Pb2PtO4 (P42/mbc) by HSE → volume per atom 16.7 Å³/atom [lab value: Pb2PtO4 (Pbam): volume = 16.30 Å³/atom (diffraction)]
Ba₂LaBiO₆ (C2/m) by HSE → volume per atom 16.9 Å³/atom
ordered Mg₀.₁₂₅Zn₀.₈₇₅O (P3m1) by HSE → volume per atom 11.9 Å³/atom
Ho₃GaO₆ (Cmc2₁) by r²SCANh → volume per atom 12.9 Å³/atom [lab value: volume = 13.25 Å³/atom (diffraction)]
Cr₆O₁₁ (P-1) by HSE → volume per atom 9.6 Å³/atom
ZnInAsSe (R3m) by HSE → volume per atom 26.1 Å³/atom
Sb₃O₇F (Cmmm) by r²SCAN+rVV10 → volume per atom 11.8 Å³/atom
Sn₂Sb₂Se₅ (P-3m1) by HSE → volume per atom 28.5 Å³/atom
spinel Lu₂CdSe₄ by r²SCAN → volume per atom 27.6 Å³/atom
Bi₂O₂BrCl (P4mm) by r²SCAN+D4 → volume per atom 19.9 Å³/atom
TiNi₆Cu (P4/mmm) by r²SCAN → volume per atom 11.1 Å³/atom
UNiAs₂ (P4/nmm) by r²SCAN → volume per atom 18.3 Å³/atom
VFe₁₄Ge (Cmmm) by r²SCAN → volume per atom 11.9 Å³/atom
ZnGa₅O₈ (F-43m) by r²SCAN → volume per atom 10.6 Å³/atom
HgTl₂O (R3m) by r²SCAN → volume per atom 25.1 Å³/atom
InSbS₄ (P2/m) by vdW-DF3-opt2 → volume per atom 22.6 Å³/atom
K3Ag2 (C2/c) by r²SCAN+rVV10 → volume per atom 36.6 Å³/atom
karrooite (MgTi₂O₅) by HSE → volume per atom 11.3 Å³/atom [lab value: volume = 11.37 Å³/atom (diffraction)]
chalcopyrite CuAlSe2 (I-42d) by r²SCAN → volume per atom 21.6 Å³/atom [lab value: volume = 21.54 Å³/atom (diffraction)]
CaLaSn₂ (Amm2) by r²SCAN → volume per atom 31.2 Å³/atom
MgInCrS4 (Imma) by r²SCAN → volume per atom 20.7 Å³/atom
La₄N₃H (R-3m) by r²SCAN → volume per atom 18.5 Å³/atom
BaTe3O7 (P21/c) by r²SCAN → volume per atom 16.6 Å³/atom [lab value: volume = 16.41 Å³/atom (293 K, diffraction)]
Sc₂C (P-3m1) by r²SCAN → volume per atom 18.1 Å³/atom